First-principles data

Crystal; Space group; System; Theory; Calculated smallest direct gap [eV]; lab value
TlCdCsCl6; #149; (0001) biaxial strain, ε∥ = +1.5%, ε⊥ = 0; HLE17; 2.802; -
AlGaO3; #11; -; optB88-vdW; 3.127; AlGaO3 (alloy, R-3c): band gap = 6.45 eV (film, XPS energy-loss onset)